Simulation summary

NaIO<sub>2</sub>F<sub>2</sub> [Cmcm] / r2SCAN / energy above the hull (EAH): 0.0 meV per atom / cohesive energy: 3.13 eV per atom / density: 3.92 g/cm³ / spin-orbit-corrected formation energy per atom: -1.495 eV per atom; vs lab value: formation enthalpy = -1.466 eV/atom (298 K, solution calorimetry)
alpha-Hg<sub>3</sub>S<sub>2</sub>Cl<sub>2</sub> [I2<sub>1</sub>3] / r2SCAN+rVV10 / minimum mercury–sulfur bond distance d<sub>min</sub>: 2.42 angstrom / minimum mercury–chlorine bond distance d<sub>min</sub>: 2.87 angstrom